Calculated properties

| crystal | symmetry | system | observed | method | computed band gap [eV] |
|---|---|---|---|---|---|
| ordered Zr0.5Ti0.5Si2 | F222 | shear strain of +3.38% between the [010] and [100] directions | - | GGA-PBE | 0.00 |
| zinc blende ZnS | - | -1% biaxial strain parallel to (001) | unstrained ZnS (sphalerite, F-43m): band gap = 3.6 eV | LDA | 2.14 |
| CdZn2Sn | F-43m | - | - | LDA | 0.00 |
| Ta2TiVC4 | P2/m | +2% biaxial strain parallel to (010) | - | rev-vdW-DF2 | 0.00 |
| brownmillerite Ba2In2O5 | - | uniaxial [100] strain of -1% | Ba2In2O5 (Ima2): optical gap = 2.94 eV (at an unstated temperature, by diffuse reflectance spectroscopy, on a polycrystal) | HSE06@PBE | 2.33 |
| ZrSiO4 | Cmmm | - | ZrSiO4 (phase not stated): band gap = 6.5 eV (approximate) | GW (G0W0 from PBEsol) | 3.21 |
| antifluorite Na2S | - | +1.6% biaxial strain parallel to (001) | - | RPBE | 2.41 |
| Sr2RuFeO6 | P4/mmm | - | - | r2SCAN+rVV10 | 0.00 |
| rock-salt ZrN | - | uniaxial [110] strain of +2% | unstrained ZrN (Fm-3m): band gap = 0 eV (a metal, no gap) | GGA-PBE | 0.00 |
| MnFe3 | C2/m | uniaxial strain ∥ [001]: +4.5%, transverse dimensions constant | - | RPBE | 0.00 |
| layered hexagonal AlN | P63/mmc | uniaxial [0001] strain of -1.2% | unstrained AlN (2H, P63mc): band gap = 6.2 eV (direct) | GW (G0W0 from PBE) | 4.85 |
| Sr | C2/m | - | Sr (fcc, Fm-3m): band gap = 0 eV (a metal, no gap) | PBE0 | 0.00 |